{"formula": "Heusler Cu2MnIn", "xc": "DFT-PBE", "spin magnetic moment of Mn [μB]": 3.64}
{"formula": "helvine (Be3Mn4Si3O12S)", "xc": "DFT-PBEsol", "spin magnetic moment of Mn [μB]": 3.86}
{"formula": "huebnerite MnWO4", "expt.": "ordered moment 4.6 μB (for Mn, at a low temperature, by neutron powder diffraction, on a polycrystal)", "xc": "DFT-PBE", "spin magnetic moment of Mn [μB]": 3.97}
{"formula": "MnIrSn", "sg": "F-43m", "xc": "DFT (LDA)", "spin magnetic moment of Mn [μB]": 3.13}
{"formula": "spessartine (Mn3Al2Si3O12)", "xc": "r²SCAN+D3", "remark": "D3 may have made this false", "spin magnetic moment of Mn [μB]": 4.31}
{"formula": "Pb2MnO4", "sg": "P-421c", "xc": "PBE0", "spin magnetic moment of Mn [μB]": 2.59}
{"formula": "chalcopyrite MnGeP2", "xc": "revTPSS", "spin magnetic moment of Mn [μB]": 3.58}
{"formula": "wolframite-type MnMoO4", "xc": "revPBE", "spin magnetic moment of Mn [μB]": 3.90}
{"formula": "MnPd", "sg": "Pm-3m", "expt.": "MnPd (P4/mmm): ordered moment 4.4 μB (for Mn, neutron diffraction)", "xc": "r²SCAN+D3", "spin magnetic moment of Mn [μB]": 4.09}
{"formula": "α-MnSO4", "expt.": "ordered moment 4.8 μB (for Mn, 4.2 K, neutron powder diffraction)", "xc": "DFT-PBE", "spin magnetic moment of Mn [μB]": 4.11}
{"formula": "half-Heusler MnPtSn", "sg": "F-43m", "expt.": "ordered moment 3.52 μB (cubic half-Heusler, for Mn, 2 K, powder neutron diffraction)", "xc": "DFT-HSE06", "spin magnetic moment of Mn [μB]": 4.37}
{"formula": "Mn5Si3O12", "sg": "Ia-3d", "xc": "BLYP", "spin magnetic moment of Mn [μB]": 4.32}
{"formula": "AlB2-type MnB2", "expt.": "ordered moment 2.6 μB (for Mn, 77 K)", "xc": "MS2", "spin magnetic moment of Mn [μB]": 2.60}
{"formula": "MnSn2", "sg": "I4/mcm", "expt.": "ordered moment 2.33 μB (for Mn, neutron diffraction)", "xc": "rVV10", "spin magnetic moment of Mn [μB]": 2.46}
{"formula": "β-MnS", "expt.": "ordered moment 5 μB (β, for Mn, 4.7 K)", "xc": "rVV10", "spin magnetic moment of Mn [μB]": 3.76}
{"formula": "MnPSe3", "sg": "R-3", "expt.": "ordered moment 4.666 μB (layered rhombohedral, powder, for Mn, 15 K, neutron magnetic PDF)", "xc": "PBE+U", "spin magnetic moment of Mn [μB]": 4.53}
{"formula": "Mn2ZnAs2", "sg": "P-3m1", "xc": "DFT-HSE06", "spin magnetic moment of Mn [μB]": 4.25}
{"formula": "rutile MnF2", "sg": "P42/mnm", "expt.": "ordered moment 5 μB (rutile, for Mn)", "xc": "OFR2", "spin magnetic moment of Mn [μB]": 4.13}
{"formula": "LiMnPO4", "sg": "Pnma", "expt.": "ordered moment 5.2 μB (olivine, for Mn, neutron diffraction)", "xc": "r²SCAN+U", "spin magnetic moment of Mn [μB]": 4.25}
{"formula": "hexagonal Mn5Si3", "sg": "P63/mcm", "expt.": "ordered moment 2.3 μB (for Mn, the largest of the sites' moments)", "xc": "r²SCAN0", "spin magnetic moment of Mn [μB]": 4.16}
{"formula": "chalcopyrite MnGeAs2", "case": "on the r2SCAN structure", "xc": "r²SCAN with its own U and V", "spin magnetic moment of Mn [μB]": 4.43}
{"formula": "hexagonal HoMnO3", "sg": "P63cm", "expt.": "ordered moment 3.5 μB (hexagonal YMnO3 type, for Mn, neutron diffraction)", "xc": "PBE+D3", "remark": "4f moments left out", "spin magnetic moment of Mn [μB]": 3.03}
{"formula": "2-MnP4", "xc": "revPBE", "spin magnetic moment of Mn [μB]": 0.00}
{"formula": "BaMnF4", "sg": "Cmc21", "expt.": "ordered moment 4.8 μB (for Mn, neutron diffraction)", "xc": "vdW-DF3-opt2", "spin magnetic moment of Mn [μB]": 4.07}
{"formula": "crednerite CuMnO2", "expt.": "ordered moment 3.03 μB (for Mn, 4 K, neutron powder diffraction)", "xc": "revPBE+D3", "spin magnetic moment of Mn [μB]": 3.12}
{"formula": "rock-salt MnO", "sg": "Fm-3m", "expt.": "ordered moment 5 μB (for Mn, neutron diffraction)", "xc": "rev-vdW-DF2", "spin magnetic moment of Mn [μB]": 4.01}
{"formula": "half-Heusler MnNiSb", "sg": "F-43m", "expt.": "ordered moment 3.85 μB (for Mn, XMCD sum rules), ordered moment 0.19 μB (for Ni, at 15 K, by polarised neutron scattering)", "xc": "DFT-HSE06", "spin magnetic moment of Mn [μB]": 4.16, "spin magnetic moment of Ni [μB]": 0.08}
{"formula": "MnGa4", "sg": "Im-3m", "expt.": "ordered moment 0.8 μB (cubic PtHg4 type, for Mn, 1.5 K, neutron powder diffraction)", "xc": "PBE0", "spin magnetic moment of Mn [μB]": 2.81}
{"formula": "SrMn2As2", "sg": "P-3m1", "expt.": "ordered moment 3.6 μB (for Mn, give or take 0.2, at 5 K, by neutron diffraction, on a single crystal)", "xc": "vdW-DF2", "spin magnetic moment of Mn [μB]": 3.70}
{"formula": "K2Mn(SO4)2·2H2O", "sg": "P-1", "xc": "BLYP", "spin magnetic moment of Mn [μB]": 4.22}
{"formula": "YMnO3", "sg": "P63cm", "expt.": "ordered moment 2.9 μB (hexagonal, for Mn, 30 K, neutron powder diffraction)", "xc": "r²SCAN+U", "spin magnetic moment of Mn [μB]": 3.27}
{"formula": "BaMnO3", "sg": "P63mc", "expt.": "BaMnO3 (hexagonal, P63/mmc): ordered moment 3 μB (for Mn, 1.8 K)", "xc": "rVV10", "spin magnetic moment of Mn [μB]": 2.18}